PBE+D3(BJ) gives cubic Te [Pm-3m] a density of states within about 0.2 eV of the Fermi energy of 0.527 states/eV per atom and a ⟨vF⟩ of 16.20 10⁵ m/s.

r²SCAN predicts that 1T-TiSe2 [P-3m1] has a density of states within about 0.2 eV of the Fermi energy of 0.229 states/eV per atom and a ⟨vF⟩ of 3.237 10⁵ m/s.

r²SCAN gives tetragonal BaAl4 [I4/mmm] ((001) in-plane biaxial strain of +4.5%, no out-of-plane cell relaxation) a density of states within about 0.2 eV of the Fermi energy of 0.278 states/eV per atom, an elastic strain energy of 33.58 meV atom⁻¹ and an average in-plane normal stress (+ tensile, − compressive) of 4.568 GPa.

PBEsol predicts that tetragonal YRu2P2 [I4/mmm] (ε_[001] = +1%, uniaxial) has a density of states within about 0.2 eV of the Fermi energy of 0.370 states/eV per atom, an elastic strain energy of 0.999 meV atom⁻¹ and a uniaxial stress σ (positive in tension) of 2.170 GPa.

WC predicts that Sr2N [R-3m] (+1.6% uniaxial strain along [0001]) has a density of states within about 0.2 eV of the Fermi energy of 0.280 states/eV per atom, a ⟨vF⟩ of 5.282 10⁵ m/s, an elastic strain energy of 1.213 meV atom⁻¹ and a uniaxial stress σ (positive in tension) of 0.902 GPa.

PBEsol gives WTiSSe3 [P3m1] a density of states within about 0.2 eV of the Fermi energy of 0.218 states/eV per atom.

PBE gives orthorhombic Cu2NiSn [Cmcm] a density of states within about 0.2 eV of the Fermi energy of 0.464 states/eV per atom.

PBEsol predicts that orthorhombic Pd3Cu3Sn2 [Pmm2] has a density of states within about 0.2 eV of the Fermi energy of 0.351 states/eV per atom.

PBEsol predicts that orthorhombic CuZr [Cmcm] ((100) biaxial strain, ε = +1.5%) has a density of states within about 0.2 eV of the Fermi energy of 0.970 states/eV per atom, a ⟨vF⟩ of 2.395 10⁵ m/s, an elastic strain energy of 4.190 meV atom⁻¹ and an average in-plane normal stress (+ tensile, − compressive) of 2.752 GPa.

PW91 gives monoclinic AuIn3 [C2/m] ((001) biaxial strain, ε = -0.75%) a density of states within about 0.2 eV of the Fermi energy of 0.439 states/eV per atom and an average in-plane normal stress (+ tensile, − compressive) of -0.331 GPa.

r²SCAN gives orthorhombic VWCN [Pmn2_1] a density of states within about 0.2 eV of the Fermi energy of 0.118 states/eV per atom.

LDA+U predicts that AuGaO2 [P4mm] has a density of states within about 0.2 eV of the Fermi energy of 0.391 states/eV per atom and a ⟨vF⟩ of 6.430 10⁵ m/s.

r²SCAN+SOC gives Hf3TaC4 [R-3m] a density of states within about 0.2 eV of the Fermi energy of 0.206 states/eV per atom.

PBE predicts that CuAl2 [I4/mmm] has a density of states within about 0.2 eV of the Fermi energy of 0.346 states/eV per atom and a ⟨vF⟩ of 11.47 10⁵ m/s.

PBEsol gives rhombohedral CdAuAlO4 [R3m] (lattice fixed to that of ZnAuAlO4) a density of states within about 0.2 eV of the Fermi energy of 0.245 states/eV per atom.

optB88-vdW predicts that monoclinic ordered Sn0.5Si2Ge1.5C [Cm] (ε_[001] = +2%, uniaxial) has a density of states within about 0.2 eV of the Fermi energy of 0.056 states/eV per atom.

LDA predicts that trigonal SnSeTe [P3m1] (ε_[1-100] = -1.5%, uniaxial) has a density of states within about 0.2 eV of the Fermi energy of 0.478 states/eV per atom, a ⟨vF⟩ of 6.928 10⁵ m/s, an elastic strain energy of 1.021 meV atom⁻¹ and a uniaxial stress σ (positive in tension) of -0.776 GPa.

PBE gives Pt3Cd3Pb2 [Pmm2] (remark: doubtful) a density of states within about 0.2 eV of the Fermi energy of 0.359 states/eV per atom.

PBEsol predicts that NdS [Fm-3m] (+1% biaxial strain in the (001) plane) has a density of states within about 0.2 eV of the Fermi energy of 7.284 states/eV per atom, a ⟨vF⟩ of 0.372 10⁵ m/s, a spin polarisation of the electronic states near the Fermi level of 96.26 % and a maximum atom-resolved spin moment of 3.446 μB.

PBE predicts that rhombohedral TaCu [R-3m] has a density of states within about 0.2 eV of the Fermi energy of 0.761 states/eV per atom and a ⟨vF⟩ of 5.429 10⁵ m/s.

PBEsol gives monoclinic ordered NbAs0.25P0.75 [C2] (ε_[010] = +1%, uniaxial) (remark: doubtful) a density of states within about 0.2 eV of the Fermi energy of 0.123 states/eV per atom.

PBE gives rhombohedral Hf2Nb2TaC5 [R3m] a density of states within about 0.2 eV of the Fermi energy of 0.292 states/eV per atom.

revTPSS predicts that TiVSi4 [Amm2] has a density of states within about 0.2 eV of the Fermi energy of 0.480 states/eV per atom.

Experiment gives SrRuO3 (Pnma) an ordered moment of 1.4 μB (for Ru, at a low temperature, by neutron diffraction, on a powder). PBE gives tetragonal SrRuO3 [I4/mcm] ((001) biaxial strain, ε = -2.4%) a density of states within about 0.2 eV of the Fermi energy of 0.461 states/eV per atom, a spin polarisation of the electronic states near the Fermi level of -24.08 %, a maximum atom-resolved spin moment of 1.289 μB, an elastic strain energy of 13.27 meV atom⁻¹ and an average in-plane normal stress (+ tensile, − compressive) of -7.135 GPa.